Crystal & Symmetry & Case & Functional & Result & expt. \\
\hline
S$_{2}$SnTe$_{2}$Zr & - & sheet, +1.5% in-plane biaxial strain & WC & average DOS within approximately ±0.2 eV of the Fermi level 0.279 states/eV per atom; strain-induced change in total energy 4.091 meV per atom; mean in-plane stress (σ$_{xx}$ + σ$_{yy}$)/2 (negative in compression) 1.025 N/m & - \\
cubic AlMo$_{6}$Ti & #200 & +3% axial strain in the [111] direction & LAK & average DOS within approximately ±0.2 eV of the Fermi level 0.689 states/eV per atom & - \\
trigonal Mo$_{3}$N$_{4}$Zr & #164 & under an applied pressure of 6 GPa & DFT-LDA & average DOS within approximately ±0.2 eV of the Fermi level 0.377 states/eV per atom & - \\
rutile-type iridium(IV) oxide & - & - & revTPSS & average DOS within approximately ±0.2 eV of the Fermi level 0.467 states/eV per atom & - \\
hexagonal SiC (carborundum) & #187 & - & rSCAN & average DOS within approximately ±0.2 eV of the Fermi level 0.260 states/eV per atom; Fermi velocity averaged over the Fermi surface 11.39 10⁵ m/s & - \\
tetragonal LiO (dilithium peroxide) & #131 & - & DFT (PBEsol) & average DOS within approximately ±0.2 eV of the Fermi level 0.413 states/eV per atom & - \\
trigonal GaIn$_{2}$SeTe$_{2}$ & #156 & - & DFT (PBEsol) & average DOS within approximately ±0.2 eV of the Fermi level 0.389 states/eV per atom & - \\
trigonal Al$_{3}$NiPt & #156 & (0001) in-plane biaxial strain of +2% & DFT (PBE) & average DOS within approximately ±0.2 eV of the Fermi level 0.223 states/eV per atom; strain-induced change in total energy 10.37 meV per atom; average in-plane stress (tensile positive) 5.400 GPa & - \\
trigonal AuPdSn$_{2}$ & #164 & - & DFT (PBE) & average DOS within approximately ±0.2 eV of the Fermi level 0.379 states/eV per atom; Fermi velocity averaged over the Fermi surface 8.956 10⁵ m/s & - \\
La3Si2 & P4/mbm & -0.8% biaxial strain in the (001) plane & DFT (PBEsol) & average DOS within approximately ±0.2 eV of the Fermi level 1.132 states/eV per atom & - \\
orthorhombic Ag$_{3}$Li & #65 & - & DFT-LDA & average DOS within approximately ±0.2 eV of the Fermi level 0.298 states/eV per atom; Fermi velocity averaged over the Fermi surface 10.47 10⁵ m/s & - \\
tetragonal Al$_{3}$CoIrPt & #99 & +1.6% uniaxial deformation along [100], cell otherwise fixed & DFT (PBEsol) & average DOS within approximately ±0.2 eV of the Fermi level 0.401 states/eV per atom; strain-induced change in total energy 3.032 meV per atom; axial stress under uniaxial loading (tensile positive) 4.740 GPa & - \\
tetragonal NbO$_{4}$Zr & #115 & +1.5% equibiaxial strain in (100), other strain components zero & DFT (PBE) & average DOS within approximately ±0.2 eV of the Fermi level 0.653 states/eV per atom; strain-induced change in total energy 4.850 meV per atom; average in-plane stress (tensile positive) 4.886 GPa & - \\
hexagonal CK$_{6}$Se & #187 & under an applied pressure of 12 GPa & SCAN & average DOS within approximately ±0.2 eV of the Fermi level 0.408 states/eV per atom & - \\
tetragonal F$_{2}$Fe$_{2}$OS$_{2}$Sr$_{2}$ & #139 & ferromagnetically ordered & DFT (PBEsol) & average DOS within approximately ±0.2 eV of the Fermi level 0.441 states/eV per atom; spin polarisation near the Fermi level -53.63 %; largest atomic spin magnetic moment 3.326 Bohr magnetons & F2Fe2OS2Sr2 (I4/mmm): ordered moment = 3.3 μB (for Fe, give or take 0.1, taking the structure to be a non-collinear two-k one, at 12 to 20 K, by neutron diffraction, on a powder) \\
cubic GaLi$_{2}$Rh & #216 & - & DFT (PBEsol) & average DOS within approximately ±0.2 eV of the Fermi level 0.329 states/eV per atom; Fermi velocity averaged over the Fermi surface 7.824 10⁵ m/s & - \\